Calculated properties

According to LDA, Y2LuGaO in P4/mmm, #123 (at 15 GPa) has an electronic density of states near the Fermi level (within about 0.2 eV) of 0.440 states/eV per atom.

According to PBEsol, LiYTe2 in P4/mmm has a bulk modulus K of 49 GPa.

At the PBEsol level, Pd3PtNi4Ge2Si2 in I4mm, #107 shows a longitudinal acoustic velocity (polycrystalline average) of 5.365 km/s, a polycrystalline shear wave velocity of 2.583 km/s and a Debye temperature ΘD from the average sound velocity of 368.8 K.

At the PBEsol+D3(BJ) level, SrBeSbH in P3m1, #156 shows an electron effective mass m* of 0.49 m_e.

According to SCAN, MgHf3N4 in Pm-3m has a volume per atom of 11.1 Å3/atom.

At the r2SCAN+D4 level, ordered Mg0.2Zn0.8O in R3m, #160 shows a volume per atom of 11.7 Å3/atom.

At the LDA level, ZrTaMo3 in Fmm2, #42 shows an electronic density of states near the Fermi level (within about 0.4 eV) of 0.828 states/eV per atom.

At the HSE06 level, InGaAl4P2As4 in Cm, #8 (lattice parameters set to InGaAl4P2Sb4 values) shows a theoretical VBM–CBM gap of 1.23 eV.

At the SCAN+rVV10 level, V in P6/mmm, #191 shows an electronic density of states near the Fermi level (within about 0.2 eV) of 1.141 states/eV per atom and an avg. Fermi velocity vF of 3.578 10⁵ m/s.

At the PBEsol level, TiZn2Si in P4/mmm, #123 ((001) in-plane biaxial strain of -2%) shows a lowest optical phonon frequency at Γ (imaginary shown as negative) of 160.4 cm-1.

According to HSEsol, Nb7Ta in I4/mmm has a theoretical VBM–CBM gap of 0.00 eV.

At the PBEsol level, LaRhAs in P63/mmc, #194 shows a heat of formation of -1.12 eV atom⁻¹.

At the r2SCAN level, Ba4RhAsBrCl in P2/m (remark: without LO-TO splitting) shows a highest optical phonon frequency at Γ of 153 cm-1.

At the r2SCAN level, Sr2Au3Ge in R-3m, #166 shows a heat of formation of -0.59 eV atom⁻¹.

According to DD-r2SCANH, K2CaCdSb2 in P-4m2, #115 ([100] axis strained by +2.4%, remaining dimensions unchanged) has a theoretical Eg^dir of 1.560 eV.

At the PBEsol level, AlB2-type VB2 in P6/mmm, #191 (+3% [0001] uniaxial strain) shows a lowest optical phonon frequency at Γ (imaginary shown as negative) of 467.3 cm-1.

At the r2SCAN level, Cs2ScInTe4 in C2, #5 (remark: without LO-TO splitting) shows a highest optical phonon frequency at Γ of 264 cm-1.

At the LDA level, NbIrTiAl in F-43m, #216 (lattice parameters set to NbIrCuAl values) shows a magnetic moment of 0.20 μB/atom.

According to r2SCAN, ZnPb3Te4 in R3m, #160 has a heat of formation of -0.35 eV atom⁻¹.

According to r2SCAN, Hf6ScInN2 in Amm2 has a theoretical VBM–CBM gap of 0.00 eV.

At the r2SCAN level, MgP in I4/mmm, #139 shows a volume per atom of 24.1 Å3/atom.

At the PET-OMAD-S (machine-learned potential) level, Rb2TeO3 in P321, #150 shows a lowest optical phonon frequency at Γ (imaginary shown as negative) of 53.45 cm-1.

At the PBEsol level, BaCdSnO4 in Pmc21, #26 shows an average ε∞ of 4.565 and a direction-averaged n(0) of 2.137.

At the GAM level, double perovskite Cs2AgTlCl6 shows a heat of formation of -1.27 eV atom⁻¹.

At the HSE12s level, rutile GeO2 (strained +4.5% in shear between [001] and [110]) shows a theoretical VBM–CBM gap of 4.64 eV. Experimentally, unstrained GeO2 (rutile, P42/mnm) has a band gap of 4.68 eV (10 K, optical absorption).

At the PBEsol level, CaAlAg4 in F-43m, #216 (remark: without LO-TO splitting) shows a highest optical phonon frequency at Γ of 254 cm-1.

According to HSE06, Ag3NbSeTe3 in R3m has a theoretical Eg^dir of 2.157 eV.

According to r2SCAN, Ni3Ge in P63/mmc, #194 (+2.4% [1-100] uniaxial strain) has an electronic density of states near the Fermi level (within about 0.2 eV) of 0.643 states/eV per atom, an elastic strain energy of 4.475 meV atom⁻¹ and a uniaxial stress (+ tensile, − compressive) of 5.364 GPa.

According to PBEsol, CaHf2Ir2 in I4/mmm, #139 has a heat of formation of -0.70 eV atom⁻¹.

According to PBEsol, ordered GaP0.25As0.25Sb0.5 in R3m, #160 (at 3 GPa) has a volume per atom of 23.8 Å3/atom.

At the r2SCAN level, Sc2InN3 in I4/mmm shows a lattice constant a of 3.223 angstrom, a unit cell dimension c of 13.75 angstrom, a theoretical density of 5.738 g/cm^3, a mean NN distance of 2.237 angstrom, a shortest N–neighbor distance in the first coordination shell of 2.216 angstrom and a longest N–neighbour distance in the first coordination sphere of 2.352 angstrom.

At the r2SCAN level, NaLuBi2O6 in R3, #146 shows a theoretical Eg^dir of 1.147 eV.